First-principles data

HSE gives LuOF (Pnma) a calculated least direct gap of 7.54 eV, a density of 9.79 g/cm³ and an energy above competing phases of 82 meV/atom. r²SCAN+U gives tetragonal KU2O6 (No. 129) a volume of 17 Å³/atom. DD-r²SCANH predicts that avogadrite (potassium borofluoride) has a calculated band gap of 15.2 eV. r²SCAN gives Ag3PO4 (P-43n) a volume of 14 Å³/atom. As measured, it has a volume of 13.68 Å³/atom (diffraction). r²SCAN predicts that orthorhombic LaPdGa (No. 62) has a calculated band gap of 0.0 eV. r²SCAN gives monoclinic LuHf2TaO8 (No. 3) an energy of formation of -3.6 eV/atom. r²SCAN predicts that YTl (P4/mmm) (no spin) has a density of 9.06 g/cm³, a cohesive energy of 3.56 eV/atom and a states at Fermi level of 0.691 per eV per atom. r²SCAN+U+rVV10 gives CoPO3F (P63mc) a volume of 11 Å³/atom. r²SCAN+D4 predicts that tetragonal AgI (P4/nmm) has a calculated band gap of a free layer of 2.55 eV. GGA-PBE gives SbOF (Pnma) a volume of 19 Å³/atom. Experiment gives it a volume of 16.62 Å³/atom (diffraction). rev-vdW-DF2 gives trigonal Ti2Cl (No. 164) a density of 4.04 g/cm³ and a states at Fermi level of 0.848 per eV per atom. HSE gives tetragonal Ba2LaNbO6 (No. 87) a calculated band gap of 4.6 eV. r²SCAN gives trigonal Sr2Ni3 (No. 164) a volume of 25 Å³/atom. r²SCAN+D3 predicts that MgZr6I12 (R-3) has a density of 5.55 g/cm³. r²SCAN+rVV10 gives orthorhombic Na2BeGe3 (No. 51) a net moment of 0.0 μB/atom. HSE gives trigonal LuCoTeO6 (No. 149) a net moment of 0.0 μB/atom. GGA-PBE predicts that trigonal Eu4Cu2S5 (No. 164) has a net moment of 2.5 μB/atom. r²SCAN predicts that Y3IrPd2Tl3 (P-6) has a density of 10.75 g/cm³, an energy above competing phases of -8 meV/atom, a cohesive energy of 4.47 eV/atom and a states at Fermi level of 0.66 per eV per atom. r²SCAN gives KFeRuF7 (Imma) a net moment of 0.0 μB/atom. r²SCAN+U gives triclinic Mn2V4O13 (No. 2) a volume of 14 Å³/atom. optB86b-vdW gives CsPdBr3 (Pm-3m) an energy to give off solid Br of 0.63 eV per Br atom. GGA-PBE predicts that ScNbRu2 (Fm-3m) has a net moment of 0.0 μB/atom. r²SCAN+rVV10 gives Na2PdCl6 (Fm-3m) a density of 2.88 g/cm³, an energy above competing phases of 73 meV/atom and a cohesive energy of 2.87 eV/atom. r²SCAN+rVV10 predicts that monoclinic barium sulphite (No. 11) has a volume of 16 Å³/atom. r²SCAN gives rhombohedral Mn5As2O12 (No. 148) a net moment of 0.0 μB/atom. r²SCAN predicts that tetragonal Ba5Zn2ON4 (No. 139) has a volume of 22 Å³/atom. r²SCAN+rVV10 gives CsLiNb2O6 (P-3) a density of 4.20 g/cm³, an energy above competing phases of 51 meV/atom and a cohesive energy of 6.06 eV/atom. r²SCAN+rVV10 gives Tl7Sb6S13 (R-3) a volume of 26 Å³/atom. r²SCAN gives tetragonal TiRuO4 (No. 109) an energy of formation of -2.2 eV/atom. r²SCANh gives monoclinic Li3FeO4 (No. 13) a net moment of 0.0 μB/atom. r²SCAN+rVV10 predicts that Co3NiH2 (P4/mmm) has a volume of 8 Å³/atom. HSE predicts that trigonal Si9Sb (No. 164) has a calculated band gap of 1.0 eV.